Simulation summary

We ran mTASK on tetragonal Pb4Zr3O10 (I4/mmm) (fixed Ba4Zr3O10 cell) and found that its computed smallest direct gap is 3.540 eV. When BaAuO4 (P-1) is calculated with DD-r²SCANH, the computed smallest direct gap is 2.820 eV. We ran LDA on monoclinic mercuric molybdate (HgMoO4) (C2/c) and found that its computed smallest direct gap is 2.413 eV. We ran HSE06 on tetragonal LiSr2AuO4 (P4/mmm) and found that its computed smallest direct gap is 3.089 eV, its hole mass (harmonic mean over directions) is 1.323 m_e, its shear modulus (Hill average) is 47.31 GPa, its Young's modulus (Hill average) is 121.9 GPa, its elastic constant C11 is 249.1 GPa and its elastic constant C12 is 47.05 GPa. We ran HISS on tetragonal AgZnAsO4 (I-4) (+1.5% biaxial (001) strain at constant perpendicular cell length) and found that its computed smallest direct gap is 4.404 eV. When Ga3P2Sb (alloy, F-43m) is measured, the band gap is 1.7 eV (film, spectroscopic ellipsometry). We ran PBEsol on tetragonal Ga3P2Sb (I-4m2) (under an applied pressure of 3 GPa) and found that its computed smallest direct gap is 0.496 eV. We ran revPBE0+SOC on rhombohedral NaSc2BiO6 (R3) (under an applied pressure of 16 GPa) and found that its computed smallest direct gap is 4.691 eV. When cubic SnTiF6 (Fm-3m) is calculated with DSH, the computed smallest direct gap is 6.382 eV. We ran HSE06 on trigonal Hg4Zn4S7Se (P3m1) and found that its computed smallest direct gap is 0.694 eV. When rhombohedral GaAlN2 (R3m) ((0001) plane strained biaxially by +2%) is calculated with PBEsol, the computed smallest direct gap is 2.428 eV. When rhombohedral K3SbTe3 (R3m) is calculated with MS2, the computed smallest direct gap is 1.160 eV. When IrSF (P3m1) is calculated with HSE06+D3, the computed smallest direct gap is 3.255 eV. When MgBeGe2Sb4 (I-4) is calculated with SCAN0, the computed smallest direct gap is 1.382 eV. When tetragonal Ga5P4Sb (I-4m2) is calculated with HSE06, the computed smallest direct gap is 1.440 eV and the hole mass (harmonic mean over directions) is 0.217 m_e. When tetragonal Mg3ZnO4 (I-42m) is calculated with B3PW91, the computed smallest direct gap is 4.776 eV. We ran r2SCAN on tetragonal MgPbC4N4S4 (I-4) (fixed MgHgC4N4S4 cell) and found that its computed smallest direct gap is 2.861 eV.